Computed values

DFT (PBE) predicts that orthorhombic LiC (space group Immm) (-1.5% uniaxial strain along [001]) has a lattice constant a of 3.642 Å, a lattice constant b of 4.852 Å, a lattice constant c of 5.305 Å, a density of 1.343 g/cm³, a mean distance to the nearest neighbour of 1.729 Å and a shortest distance from Li to its first shell of neighbours of 2.199 Å. In experiments on LiC (Immm), a = 3.652, b = 4.831, c = 5.434 Å (diffraction, on the paper's own axes). In experiments on unstrained LiC (orthorhombic, Immm), the density is 1.3 g/cm³. DFT (PBEsol) predicts that trigonal TiCrAlC (space group P3m1) (at 2 GPa) has a lattice constant a of 2.909 Å, a lattice constant c of 26.12 Å, a density of 4.819 g/cm³, a mean distance to the nearest neighbour of 2.169 Å, a shortest distance from Al to its first shell of neighbours of 2.643 Å and a longest distance from Al to its first shell of neighbours of 2.909 Å.